[PBEsol] tetragonal Cu2AgFe (space group I-4m2, #119): mean atomic volume = 13 Å³/atom
[PBEsol] orthorhombic AlZn5Ag2 (space group Pbam, #55): mean atomic volume = 15 Å³/atom
[optB88-vdW] Zr2CoNi3Ge3 (space group Amm2), +2% biaxial strain in the (001) plane: average DOS within approximately ±0.2 eV of the Fermi level = 0.746 states/eV per atom
[PBEsol+D3(BJ)] hexagonal ordered BCl1.5I1.5 (space group P-6, #174), at 1 GPa: computed direct band gap = 2.677 eV
[r2SCAN] Co4In3Ni3 (space group P3m1), on the lattice of Co4Pd3Ni3: average DOS within approximately ±0.2 eV of the Fermi level = 0.756 states/eV per atom, spin polarisation near the Fermi level = -59.92 %, maximum local spin moment = 1.968 μB
[r2SCAN] Ga2Se3 (space group P61), -0.5% biaxial strain in the (10-10) plane: mean atomic volume = 25 Å³/atom; vs measured: unstrained Ga2Se3 (Cc): volume 24.56 Å³/atom (diffraction)
[PBEsol] monoclinic Co3Fe2V3 (space group Pm, #6), on the lattice of Mn3Fe2Co3: mean nearest-neighbour distance = 2.318 Å, average nearest-neighbor distance at the 12-coordinate V site = 2.492 Å
[vdW-DF-cx] orthorhombic Ga5Ni2Ba (space group Immm, #71): formation energy per atom = -0.5 eV/atom
[HSE06] BeNaAgSiSe4 (space group C2): computed band-gap energy = 2.1 eV
[SevenNet-l3i5 (machine-learned potential)] trigonal Al6ScBAs8 (space group P3m1, #156): minimum optical phonon frequency ω_min at the Γ point (imaginary modes negative) = 25.34 cm⁻¹
[PBEsol] monoclinic Al3CuPt4 (space group P2/m, #10), on the lattice of Ag4CuAl3: computed band-gap energy = 0.0 eV
[r2SCAN] tetragonal ordered Mg0.5Zn0.5Ge0.5Si0.5As2 (space group I-4, #82), +1.2% uniaxial strain along [110]: mean atomic volume = 23 Å³/atom
[r2SCAN] NiAg8 (space group I4/mmm): R(589 nm) = 83.36 %, index of refraction n for 589 nm light = 0.917, k at 589 nm = 4.286, k at 193 nm = 1.419
[HSE06] monoclinic In3Y2LaSe6 (space group C2/c, #15): computed band-gap energy = 1.4 eV
[HSE06] rhombohedral Ti4Ag (space group R-3m, #166), on the lattice of AgAl4: computed band-gap energy = 0.0 eV
[Stillinger-Weber (force field)] trigonal ZnHg5Se5Te (space group P3, #143), +1% biaxial strain in the (0001) plane: strain energy = 1.559 meV per atom, ⟨σ_∥⟩ (tension positive) = 0.882 GPa
[r2SCAN] tetragonal Ti5AgCo4 (space group P4/mmm, #123): average DOS within approximately ±0.2 eV of the Fermi level = 0.618 states/eV per atom, spin polarisation near the Fermi level = 59.24 %, maximum local spin moment = 1.363 μB
[r2SCAN] Ti3Fe2Pd (space group P4/mmm): bulk modulus = 189 GPa
[r²SCAN+SOC] tetragonal Mn2HfAs2 (space group I4/mmm, #139), +1% biaxial strain in the (110) plane: average DOS within approximately ±0.2 eV of the Fermi level = 0.772 states/eV per atom, strain energy = 2.130 meV per atom, ⟨σ_∥⟩ (tension positive) = 2.156 GPa
[r2SCAN] orthorhombic Ag5Au6 (space group Immm, #71), on the lattice of Au6Cu5: mean nearest-neighbour distance = 2.646 Å, mean radius of the first coordination shell around the silver site = 2.733 Å
[HSE06] tetragonal InMn2CuS4 (space group I-42m, #121): effective mass of electrons = 0.29 m₀
[r2SCAN] K2AuCuSe2 (space group C2/m), +0.75% biaxial strain in the (010) plane: strain energy = 0.511 meV per atom, ⟨σ_∥⟩ (tension positive) = 0.429 GPa
[rVV10] PbSnTe2 (space group Amm2): mean atomic volume = 34 Å³/atom
[r2SCAN] orthorhombic Yb4SiSe3 (space group Cmmm, #65) (remark: doubtful): total energy with respect to the I4/mmm-ordered phase = -1.384 meV per atom